First-principles data

Q: What does r²SCAN+rVV10 shifted to the HSE06 gap give for CuP4Se3Cl [P21/c]?
A: The index of refraction at 589 nm for light polarized 7° from the c-axis is 2.67, the refractive index n along [010] at λ = 589 nm is 2.67 and the refractive index at 589 nm for light polarized almost perpendicular to the bc plane is 2.98.

Q: What does r²SCAN shifted to the HSE06 gap give for Na2BiScO4 [P2/m]?
A: The RI (λ = 589 nm, ⊥ ab plane) is 2.07, the refractive index n along [010] at λ = 589 nm is 2.21 and the refractive index na at 589 nm is 2.28.

Task: estimate the r²SCAN shifted to the HSE06 gap result for Ba2Sr(BO3)2 [C2/m].
Answer: index of refraction at 589 nm for light polarized 14° from the c-axis 1.73, refractive index n along [010] at λ = 589 nm 1.78 and 589 nm refractive index along an indicatrix axis inclined at 16° to a 1.80

Q: What does r²SCAN shifted to the HSE06 gap give for NaGaPH [P3m1]?
A: The RI at 589 nm (polarization ⊥ c) is 2.80 and the c-axis refractive index at 589 nm is 2.38.

Q: What does r²SCAN+U shifted to the HSE06 gap give for K5Ti2F12 [P1]?
A: The index of refraction at 33° to the b-axis for a wavelength of 589 nm is 1.43, the index of refraction at 589 nm for light polarized 49° from the c-axis is 1.43 and the 589 nm refractive index along an indicatrix axis inclined at 42° to a is 1.44.

Task: estimate the r²SCAN+rVV10 shifted to the HSE06 gap result for Ba4SrTe5 [R-3m].
Answer: RI at 589 nm (polarization ⊥ c) 2.52 and c-axis refractive index at 589 nm 2.53

Task: estimate the r²SCAN shifted to the HSE06 gap + spin-orbit coupling result for SbAsTeSe2 [R3m].
Answer: RI at 589 nm (polarization ⊥ c) 5.21 and c-axis refractive index at 589 nm 6.60

Task: estimate the r²SCAN shifted to the HSE06 gap result for CuNb(PO4)2 [P2_1/m].
Answer: refractive index n along [010] at λ = 589 nm 1.74, 589 nm refractive index along an indicatrix axis inclined at 19° to a 1.94 and index of refraction at 589 nm for light polarized 17° from the c-axis 1.90

Q: What does r²SCAN shifted to the HSE06 gap give for KNaPdF6 [P312]?
A: The RI at 589 nm (polarization ⊥ c) is 1.55 and the c-axis refractive index at 589 nm is 1.53.

Task: estimate the r²SCAN+U shifted to the HSE06 gap result for BiVO3F [P2_1/c].
Answer: refractive index n along [010] at λ = 589 nm 2.05, index of refraction at 589 nm for light polarized 36° from the c-axis 2.09 and 589 nm refractive index along an indicatrix axis inclined at 54° to a 2.23

Task: estimate the r²SCAN shifted to the HSE06 gap result for Ag6SbAsS6 [R3].
Answer: RI at 589 nm (polarization ⊥ c) 3.09 and c-axis refractive index at 589 nm 2.87

Q: What does r²SCAN+rVV10 shifted to the HSE06 gap give for CsZnNpSe3 [Cmcm]?
A: The refractive index na at 589 nm is 2.84, the refractive index n along [010] at λ = 589 nm is 2.31 and the c-axis refractive index at 589 nm is 2.57.

Task: estimate the r²SCAN+rVV10 shifted to the HSE06 gap result for Tl2Sr(SeO3)2 [C2/m].
Answer: index of refraction at 589 nm for light polarized 19° from the c-axis 2.00, refractive index n along [010] at λ = 589 nm 2.08 and 589 nm refractive index along an indicatrix axis inclined at 41° to a 2.13

Q: What does r²SCAN+rVV10 shifted to the HSE06 gap give for ordered Cs0.5Li0.5ZnCl3 [C2/c]?
A: The refractive index n along [010] at λ = 589 nm is 1.69, the index of refraction at 589 nm for light polarized 7° from the c-axis is 1.71 and the refractive index at 589 nm for light polarized almost perpendicular to the bc plane is 1.72.

Q: What does r²SCAN+U shifted to the HSE06 gap give for PbFeP2O7 [P2_1/c]?
A: The refractive index n along [010] at λ = 589 nm is 1.82, the refractive index at 589 nm for light polarized nearly perpendicular to the ab plane is 1.83 and the 589 nm refractive index along an indicatrix axis inclined at 8° to a is 1.84.

Task: estimate the r²SCAN+rVV10 shifted to the HSE06 gap result for K2HfBr4Cl2 [C2/m].
Answer: 589 nm refractive index along an indicatrix axis inclined at 27° to a 1.85, index of refraction at 589 nm for light polarized 10° from the c-axis 1.91 and refractive index n along [010] at λ = 589 nm 1.91

Task: estimate the r²SCAN+U shifted to the HSE06 gap result for Rb5Ti2F12 [P1].
Answer: index of refraction at 45° to the b-axis for a wavelength of 589 nm 1.46, 589 nm refractive index along an indicatrix axis inclined at 24° to a 1.46 and RI at 589 nm (other vibration direction at 45° to the b-axis) 1.47

Task: estimate the r²SCAN+rVV10 shifted to the HSE06 gap result for C17H12O4 [P-1].
Answer: 589 nm refractive index along an indicatrix axis inclined at 37° to a 1.58, index of refraction at 33° to the b-axis for a wavelength of 589 nm 1.99 and index of refraction at 589 nm for light polarized 57° from the c-axis 2.17

Experimentally, K2PtF6 (P-3m1) has a refractive index of 1.528 (powder, at 589 nm, in the basal plane, grain immersion in white light) and a refractive index of 1.5 (powder, at 589 nm, along c, grain immersion in white light).
Task: estimate the r²SCAN shifted to the HSE06 gap result for K2PtF6 [P-3m1].
Answer: RI at 589 nm (polarization ⊥ c) 1.61 and c-axis refractive index at 589 nm 1.57

Task: estimate the r²SCAN shifted to the HSE06 gap result for Rb4Ac3PuO8 [R-3m].
Answer: RI at 589 nm (polarization ⊥ c) 1.96 and c-axis refractive index at 589 nm 1.85

Q: What does r²SCAN shifted to the HSE06 gap + spin-orbit coupling give for CsBiSeS [R3m]?
A: The RI at 589 nm (polarization ⊥ c) is 3.96 and the c-axis refractive index at 589 nm is 3.22.

Q: What does r²SCAN+rVV10 shifted to the HSE06 gap give for Na2UI6 [R-3]?
A: The RI at 589 nm (polarization ⊥ c) is 2.02 and the c-axis refractive index at 589 nm is 2.03.

Task: estimate the r²SCAN+rVV10 shifted to the HSE06 gap result for C22H15Cl2O6P [P1].
Answer: 589 nm refractive index along an indicatrix axis inclined at 32° to a 1.73, index of refraction at 12° to the b-axis for a wavelength of 589 nm 1.82 and refractive index at 589 nm for light polarized nearly perpendicular to the ab plane 1.88

Q: What does r²SCAN+rVV10 shifted to the HSE06 gap give for C8H6Cd2I4N4 [P2_1/c]?
A: The 589 nm refractive index along an indicatrix axis inclined at 37° to a is 2.10, the refractive index n along [010] at λ = 589 nm is 2.20 and the index of refraction at 589 nm for light polarized 11° from the c-axis is 2.26.

Task: estimate the r²SCAN shifted to the HSE06 gap result for Na2Tl2PdO6 [C2/m].
Answer: refractive index at 589 nm for light polarized nearly perpendicular to the ab plane 2.17, 589 nm refractive index along an indicatrix axis inclined at 3° to a 2.51 and refractive index n along [010] at λ = 589 nm 2.56

Q: What does r²SCAN shifted to the HSE06 gap give for K2EuTa5O15 [Pbam]?
A: The refractive index na at 589 nm is 2.14, the refractive index n along [010] at λ = 589 nm is 2.09 and the c-axis refractive index at 589 nm is 2.14.

Task: estimate the r²SCAN shifted to the HSE06 gap result for ZrAs2O7 [Pnnm].
Answer: refractive index na at 589 nm 1.64, refractive index n along [010] at λ = 589 nm 1.66 and c-axis refractive index at 589 nm 1.67

Task: estimate the r²SCAN+rVV10 shifted to the HSE06 gap result for Cu(CO)(HSO4) [P2_1/c].
Answer: index of refraction at 589 nm for light polarized 30° from the c-axis 1.55, refractive index n along [010] at λ = 589 nm 1.65 and 589 nm refractive index along an indicatrix axis inclined at 37° to a 1.79

Q: What does r²SCAN shifted to the HSE06 gap give for Ra(IO3)2 [C2/c]?
A: The refractive index n along [010] at λ = 589 nm is 1.83, the index of refraction at 589 nm for light polarized 16° from the c-axis is 1.87 and the 589 nm refractive index along an indicatrix axis inclined at 55° to a is 1.96.

Q: What does r²SCAN shifted to the HSE06 gap give for Ba3Co(CN)3 [P6_3/m]?
A: The RI at 589 nm (polarization ⊥ c) is 4.16 and the c-axis refractive index at 589 nm is 2.80.

Q: What does r²SCAN+U shifted to the HSE06 gap give for MgFeTeO6 [P312]?
A: The RI at 589 nm (polarization ⊥ c) is 2.53 and the c-axis refractive index at 589 nm is 2.24.

Q: What does r²SCAN+U+rVV10 shifted to the HSE06 gap give for NiCo3O8 [R-3m]?
A: The RI at 589 nm (polarization ⊥ c) is 3.63 and the c-axis refractive index at 589 nm is 2.71.